DFT results

## Al2Cu (space group P-3m1), +4.5% biaxial strain in the (11-20) plane
PBE results
mean atomic volume: 15.6 Å³/atom
experimental value: unstrained Al2Cu (I4/mcm): volume = 14.96 Å³/atom (diffraction)

## WTi2VO8 (space group C222, orthorhombic), uniaxially strained by +1.2% along [010]
PBEsol results
net spin moment: 0.21 Bohr magnetons per atom

## TiRuIrAl (space group P4mm, tetragonal), uniaxially strained by +2% along [110]
PBE results
total energy per atom referenced to zero strain: 5.171 meV/atom
tension-positive uniaxial stress: 5.854 GPa

## YScIn2N4 (space group Cm, monoclinic), (100)-plane biaxial strain: +1%
r2SCAN results
total energy per atom referenced to zero strain: 2.920 meV/atom
half-trace of the in-plane stress tensor (compression negative): 3.860 GPa

## CdZn5S6 (space group P3m1), at 0.5 GPa
PBE+D3(BJ) results
mean atomic volume: 20.0 Å³/atom

## LiSc2Ga2 (space group P4/mbm, tetragonal), (100)-plane biaxial strain: -2.4%
WC results
density of states N(E) averaged over approximately E_F ± 0.2 eV: 0.779 states/eV per atom

## trigonal tellurium (space group P3121, trigonal), (10-10) biaxial strain, ε_∥ = +1.5%, ε_⊥ = 0
PBE results
remark: doubtful: the gap is so narrow that the bands may be crossed or inverted
calculated minimum direct band gap: 0.159 eV
experimental value: unstrained Te (P3121): band gap = 0.33 eV (0 K, direct)

## B2AlP2As (space group P3m1)
PBE results
calculated minimum direct band gap: 1.484 eV